With PW91, we obtain for ordered Hf₀.₅Ti₀.₅N (space group P3̄m1, trigonal) a DOS at the Fermi level of 0.418 states/eV per atom and an average Fermi velocity of 4.052 10⁵ m/s. Calculations on Au₃Ga₃Hf₂ (space group Amm2, orthorhombic) (-1.6% uniaxial strain along [001]) with PBEsol yield a lattice parameter a of 4.646 Å, a lattice parameter b of 5.994 Å, a unit-cell parameter c of 9.826 Å, a D_calc of 14.04 g/cm^3, an average nearest-neighbor distance of 2.812 Å and a shortest Ga–X distance (X in the first shell) of 2.805 Å. With PBE, we obtain for Mn₃Sn (space group P6₃/mmc, hexagonal) (+1% biaxial strain in the (0001) plane, other dimensions held) a net magnetic moment μ of 1.33 Bohr magnetons per atom. Calculations on La2YLuO6 (space group Pm) with B3LYP yield a calculated Eg^dir of 6.063 eV. Calculations on Ge₂Si₂TiZr (space group P2, monoclinic) (-1% biaxial strain in the (001) plane) with r²SCAN yield an atomic volume of 15.9 Å³/atom. Calculations on NbO₆Sr₂Ti (space group P4/mmm, tetragonal) with PBE (remark: doubtful: it includes the strain energy of another functional's geometry) yield a heat of formation of -3.00 eV atom⁻¹. With WC, we obtain for a 2D sheet of Hf₂Se₆V a net magnetic moment μ of 0.13 Bohr magnetons per atom. With PBEsol, we obtain for PdPtSi₂ (space group P2₁/m, monoclinic) (-1.5% uniaxial strain along [010]) a longest Pt–neighbour distance in the first coordination sphere of 2.916 Å and a ⟨ε⊥⟩ of 0.608 %. With PET-OMAD-S (machine-learned potential), we obtain for zircon-type lutetium phosphate (space group I4₁/amd, tetragonal) an atomic volume of 11.7 Å³/atom. When LuPO4 (I41/amd) is measured, the volume is 11.44 Å³/atom (298 K, diffraction). Calculations on NbO₈Ti₃ (space group Pmm2, orthorhombic) (-2.4% biaxial strain in the (010) plane) with MACE-MPA-0 (machine-learned potential) yield an atomic volume of 17.7 Å³/atom. With PBE, we obtain for BiO₆Sr₂Ta (space group I4/m, tetragonal) a hole effective mass (harmonic mean over directions) of 0.472 m_e. With PBE, we obtain for GeO₈SiSn₂ (space group Pm, monoclinic) (+1.5% biaxial strain in the (001) plane, other dimensions held) an electron effective mass of 0.20 m_e.